Q: What does r²SCAN+rVV10 give for the actinium ruthenium arsenide AcRu2As2 (space group I4/mmm, no. 139)?
A: The formation energy from the elements is -0.84 eV per atom.

Q: What does r²SCAN+rVV10 give for K2SiO3 (space group C2/m, no. 12)?
A: The V/N is 16.8 Å^3/atom.
When K2SiO3 (P21/c) is measured, the volume is 16.80 Å³/atom (diffraction).

Q: What does r²SCAN+rVV10 give for the lithium manganese arsenide LiMnAs (space group P4/nmm, no. 129)?
A: The calculated energy band gap is 0.72 eV.

Task: estimate the DFT (r2SCAN) result for heazlewoodite (Ni3S2).
Answer: density ρ 6.07 g/cm³, formation energy with respect to competing phases -43 meV/atom, cohesive energy (E_coh) 4.41 eV per atom and N(EF) 0.40 per eV per atom
Experiment gives it a density of 5.87 g/cm³ (hexagonal, 298 K) and a cohesive energy of 4.3 eV per atom.

Q: What does r²SCAN+U+V give for the cesium cobalt palladium fluoride Cs2CoPdF6 (space group P4/mmm, no. 123) (element: Pd)?
A: The average Hubbard interaction ⟨U⟩ by the linear-response (LR) method at the r2SCAN level is 4.79 eV and the mean linear-response V (metal–ligand, r2SCAN) is 1.43 eV.

Q: What does DFT-PBE give for the barium iron oxide BaFe2O4 (space group C2, no. 5)?
A: The density ρ is 4.55 g/cm³, the formation energy with respect to competing phases is -79 meV/atom and the cohesive energy (E_coh) is 5.31 eV per atom.
When BaFe2O4 (hexagonal, P63/mmc) is measured, the density is 4.78 g/cm³ (298 K, X-ray).

Q: What does DFT (r2SCAN) give for the sodium copper iron oxide Na2CuFe3O8 (space group Pm, no. 6)?
A: The calculated Eg^dir is 0.31 eV.

Task: estimate the DFT (r2SCAN) result for Sr2Ca2Fe4O9 (space group I4/mmm).
Answer: total magnetic moment per atom 0.00 μB/atom

Task: estimate the DFT-PBE result for BaSc(BO3)(CO3) (space group R3c).
Answer: density ρ 3.75 g/cm³, formation energy with respect to competing phases 13 meV/atom and cohesive energy (E_coh) 6.52 eV per atom

Task: estimate the PBEsol, Reuss's bound at 300 K result for Lu2HfO4S (space group Cmc21, no. 36).
Answer: PBEsol-calculated K_Reuss at room temperature 148 GPa

Task: estimate the DFT (r2SCAN) result for Na2CrO4 (space group I-42d).
Answer: density ρ 2.54 g/cm³, formation energy with respect to competing phases 24 meV/atom and cohesive energy (E_coh) 4.47 eV per atom
In the lab, Na2CrO4 (Cmcm) shows a density of 2.723 g/cm³ (given as specific gravity) and a cohesive energy of 2950.1 kJ/mol (298 K).

Task: estimate the r²SCAN+rVV10 result for Au2O(PO4) (space group P-1).
Answer: total magnetic moment per atom 0.00 μB/atom

Q: What does DFT (r2SCAN) give for PrMn2Sb3O12 (space group P3, no. 143)?
A: The V/N is 12.6 Å^3/atom.

Q: What does r²SCAN+U give for hedenbergite (CaFeSi2O6)?
A: The V/N is 11.3 Å^3/atom.
Measurements on CaFeSi2O6 (C2/c) find a volume of 11.25 Å³/atom (diffraction).

Task: estimate the DFT (r2SCAN) result for SrMn2SiAs (space group P4/mmm).
Answer: formation energy from the elements -0.68 eV per atom

Q: What does r²SCAN+D3 give for Ca2(OH)4·3H2O (space group C2, no. 5)?
A: The calculated Eg^dir is 5.47 eV.